{"formula": "Sr2Pd6As5", "sg": "I4/mmm", "xc": "r2SCAN", "crystal density [g/cm3]": 7.93, "ΔE vs. competing phases [meV/atom]": 33, "atomization energy per atom [eV atom⁻¹]": 3.98, "Fermi-level density of states [per eV per atom]": 0.48}
{"formula": "VTi₃O₈", "sg": "No. 21", "xc": "r2SCAN+U", "crystal density [g/cm3]": 3.90, "ΔE vs. competing phases [meV/atom]": 109}
{"formula": "Cu₂VO₇As", "sg": "No. 8", "xc": "r2SCAN+U with independent particles and r2SCAN+U's gap, at long wavelengths", "zero-frequency birefringence at the independent-particle level": 0.186, "static refractive index in the independent-particle approximation": 2.15}
{"formula": "GaSc₃N₂", "sg": "No. 194", "xc": "r2SCAN", "average interband ε_2 from 800 to 2500 nm": 13.4, "⟨σ_abs⟩/V over the 700–1350 nm band for a small sphere in H₂O [μm² per μm³]": 7.4, "⟨σ_abs⟩/V over the 400–700 nm band for a small sphere in H₂O [μm² per μm³]": 24.5}
{"formula": "ScCuSrTe₃", "sg": "No. 63", "xc": "HSE06", "heat of formation [eV atom⁻¹]": -1.3}
{"formula": "HfLi₂S₃", "sg": "No. 12", "xc": "r2SCAN", "bulk modulus [GPa]": 52}
{"formula": "Ni₉Mn₂Nb", "sg": "No. 123", "xc": "r2SCAN", "remark": "the magnetic order is undecided", "maximum atomic magnetic moment μ_max [Bohr magnetons]": 3.56, "volume magnetization μ_0M [T]": 0.94, "modulus of the electron spin polarization P(E_F) [%]": 38, "min(E_non-FM) − E_FM [meV per magnetic atom]": 2}
{"formula": "TiIn₂O₅", "sg": "No. 62", "xc": "r2SCAN", "heat of formation [eV atom⁻¹]": -2.4}
{"formula": "Bi₂ZnFe₂O₁₀H₂", "sg": "No. 14", "xc": "r2SCAN+U, with PBEsol+U's ε∞", "maximum phonon frequency ω_max at Γ (with NAC) [cm^-1]": 3407}
{"formula": "GaInCu₂Te₄", "sg": "No. 82", "case": "temperature: 600, bands: hse06, carriers: holes, doping: 19", "xc": "strained cells' stresses (r2SCAN)", "longitudinal elastic modulus (AMSET input) [GPa]": 81}
{"formula": "BeGdCsTe₃(130) surface", "sg": "No. 63", "xc": "r2SCAN", "γ_surf [J m⁻²]": 0.2}
{"formula": "Bi₂Ag₄O₅", "sg": "No. 52", "xc": "HSE06", "mean atomic volume [Å³/atom]": 17, "measured": "volume = 16.22 Å³/atom (diffraction)"}
{"formula": "RuMoNb₆", "sg": "No. 139", "xc": "r2SCAN+rVV10", "net magnetic moment μ [μB per atom]": 0.0}
{"formula": "Mg2ZnP2", "sg": "P3m1", "xc": "r2SCAN", "net magnetic moment μ [μB per atom]": 0.0}
{"formula": "V₃Ca₂O₈", "sg": "No. 12", "xc": "HSE06, on the structure from r2SCAN+U", "electronic contribution to the relative permittivity at the HSE06 level": 4.33}
{"formula": "Sn₂Pd₃Ba(112̄1) surface", "sg": "No. 183", "xc": "r2SCAN", "γ_surf [J m⁻²]": 0.7}